Calculated properties

## Cs2SCl2Br4 (I4/mmm, tetragonal), in the unit cell of Cs2SeCl2Br4
LC-ωPBE results
computed smallest direct gap: 7.225 eV

## V8CrTa (C2/m, monoclinic)
GGA-PBEsol results
density of states within about 0.2 eV of the Fermi level: 1.467 states/eV per atom
shear modulus (Hill average): 44.76 GPa
Young's modulus (Hill average): 125.1 GPa
Poisson's ratio (Hill average): 0.397
longitudinal speed of sound in a polycrystal: 5.722 km/s
transverse speed of sound in a polycrystal: 2.361 km/s

## PdPt2Sb2 (R-3m, rhombohedral), [11-20] axis strained uniaxially by -1%
SevenNet-0 (machine-learned potential) results
energy relative to the unstrained cell: -0.043 meV/atom
uniaxial stress, positive in tension: 0.051 GPa

## CuMn2NbO6 (R3)
vdW-DF-cx results
remark: doubtful
mean electron mass: 2.66 m_e

## Ta4TiVFe2 (P4/mmm)
MACE-MPA-0 (machine-learned potential) results
bulk modulus: 214 GPa

## ordered CdSe0.25Te0.25S0.5 (Amm2, orthorhombic), biaxially strained by -1.6% in the (100) plane
PET-OMat-S+D3(BJ) (machine-learned potential) results
energy relative to the unstrained cell: 3.349 meV/atom
mean in-plane stress, positive in tension: -1.186 GPa

## TbFe4Au (F-43m, cubic)
PBEsol+SOC results
net moment: 2.51 μB/atom

## In2GeS5 (P1, triclinic)
r2SCANh results
computed band gap: 2.73 eV

## PbS2 (I4/mcm, tetragonal)
GW (G0W0@r2SCAN) results
computed band gap: 0.66 eV

## NaCu2VS4 (P-42m, tetragonal)
GGA-PBEsol results
energy of formation: -0.76 eV/atom

## Ba2LaTaO6 (R-3, rhombohedral)
rSCAN results
hole mass (harmonic mean over directions): 1.833 m_e

## SrMgO4 (C2, monoclinic)
AM05 results
mean electron mass: 1.45 m_e

## HfTaAl (P63/mmc)
vdW-DF results
volume: 18.9 Å³/atom

## TaCo (Pnma, orthorhombic)
PET-OMat-S (machine-learned potential) results
shear modulus (Hill average): 75.72 GPa
Young's modulus (Hill average): 204.1 GPa
Poisson's ratio (Hill average): 0.347
longitudinal speed of sound in a polycrystal: 4.833 km/s
transverse speed of sound in a polycrystal: 2.337 km/s
elastic Debye temperature: 321.7 K

## PtTe2 (Pnma, orthorhombic)
rev-vdW-DF2 results
volume: 25.4 Å³/atom
measured: PtTe2 (P-3m1): volume = 24.43 Å³/atom (diffraction)

## Au3PSe4 (Pmn2_1, orthorhombic)
PET-MAD-S 1.6 (machine-learned potential) results
volume: 24.4 Å³/atom

## MnFe5CoGe (P2/m)
HISS results
net moment: 2.52 μB/atom

## Pt2FeSi (Fmmm, orthorhombic)
PET-OMat-S (machine-learned potential) results
bulk modulus: 174 GPa

## NbRh (Pmma, orthorhombic)
HSE06 hybrid DFT results
computed band gap: 0.00 eV
measured: NbRh (L1_0, P4/mmm): band gap = 0 eV (a metal, no gap)

## Ru5Co3PtNi (P4mm, tetragonal)
WC results
density of states within about 0.2 eV of the Fermi level: 1.287 states/eV per atom
spin polarisation near the Fermi level: -4.49 %
largest spin moment on one atom: 0.800 μB

## Cd3PCl3 (Pm, monoclinic)
HSE06 hybrid DFT results
computed band gap: 2.05 eV
measured: Cd3PCl3 (phase not stated): optical gap = 2.7 eV (UV-visible absorption)

## Ca4TeSF4 (Cmmm, orthorhombic), [010] axis strained uniaxially by -1.2%
r2SCAN meta-GGA results
median energy of the optical transitions: 6.370 eV
energy relative to the unstrained cell: 0.993 meV/atom
uniaxial stress, positive in tension: -1.241 GPa

## Cd3Be2STe4 (Cm, monoclinic)
GGA-PBEsol results
bulk modulus: 50 GPa

## rutile-type NiF2
PBEsol+U results
remark: not the ground state
mean electron mass: 2.50 m_e

## NbWMn4 (P-3m1), +1% biaxial strain in the (0001) plane
r2SCAN meta-GGA results
volume: 12.7 Å³/atom

## Cr2FeCo9N3 (P-3m1, trigonal)
r2SCAN meta-GGA results
computed band gap: 0.00 eV

## Pb5ZnSTe5 (P3m1)
GGA-PBEsol results
hole mass (harmonic mean over directions): 0.843 m_e

## NiCu6Zn (P4/mmm, tetragonal), biaxially strained by +1.5% in the (001) plane
r2SCAN meta-GGA results
density of states within about 0.2 eV of the Fermi level: 0.334 states/eV per atom
energy relative to the unstrained cell: 1.521 meV/atom
mean in-plane stress, positive in tension: 1.698 GPa

## C4O2S4 (P2_1/c, monoclinic), external pressure of 1.5 GPa
r2SCAN+D3(BJ) results
mean electron mass: 2.93 m_e

## La2Cu2Cd (Immm, orthorhombic)
PBEsol+SOC results
density of states within about 0.2 eV of the Fermi level: 0.776 states/eV per atom

## TiMnAs (P-62m, hexagonal), ↑↑↓ spin order
DFT-LDA results
remark: doubtful: the average over energy may be far from the value at the Fermi level itself, and can even change the other way
density of states within about 0.2 eV of the Fermi level: 0.615 states/eV per atom

## NaBaVF6 (P312, trigonal), biaxially strained by +1% in the (0001) plane
r2SCAN meta-GGA results
volume: 16.4 Å³/atom